DFT-PBE gives Er2Ge2Mn2Y [Pbcm, No. 57] an atomic volume of 20.7 Å^3/atom.
DFT-PBEsol predicts that Ni7AuIn4 [P-6m2] (at 16 GPa) has an atomic volume of 13.0 Å^3/atom.
LDA+U gives NiCO3 [R-3c] an atomic volume of 8.3 Å^3/atom. In the lab, it shows a volume of 8.98 Å³/atom (diffraction).
DFT-PBEsol gives HfNb2Si4Ti [Pmmm, No. 47] (pressure: 10 GPa) an atomic volume of 14.6 Å^3/atom.
PET-MAD-S 1.6 (machine-learned potential) gives N2TiZr [R-3m, No. 166] ((0001) plane strained biaxially by -0.8%) an atomic volume of 10.7 Å^3/atom.
MACE-MPA-0+D3(BJ) (machine-learned potential) gives AlBiO6Sc2 [R3, No. 146] (R3 ordered phase, 38% dissimilar pairs) an atomic volume of 11.8 Å^3/atom.
DFT-PBEsol predicts that Cd3S2Se [P3m1, No. 156] has an atomic volume of 25.9 Å^3/atom.
SevenNet-l3i5 (machine-learned potential) predicts that Cl3HgK [Pm-3m, No. 221] has an atomic volume of 30.5 Å^3/atom.
PET-OMAD-S (machine-learned potential) gives CHfNTa [P3m1, No. 156] (P3m1 ordered phase, 62% dissimilar pairs) an atomic volume of 11.6 Å^3/atom.
MACE-MPA-0 (machine-learned potential) predicts that O6PbSrZr2 [Pmm2, No. 25] has an atomic volume of 15.1 Å^3/atom.
RPBE predicts that hcp tantalum [P63/mmc, No. 194] has an atomic volume of 19.1 Å^3/atom. As measured, Ta (P-421m) has a volume of 18.44 Å³/atom (295 K, diffraction).
DFT-PBEsol gives ZrTiO4 [P21/m] (at 6 GPa) (remark: doubtful: the cell's symmetry or starting geometry may have kept it from a lower structure) an atomic volume of 10.4 Å^3/atom.